Pt3Mg (I4/mmm, no. 139) by TM (remark: doubtful: it includes the strain energy of another functional's geometry) -> formation energy -0.4 eV per atom [experiment: Pt3Mg (Pm-3m): formation enthalpy -178 kJ/mol (powder, 298 K, solution calorimetry in tin)]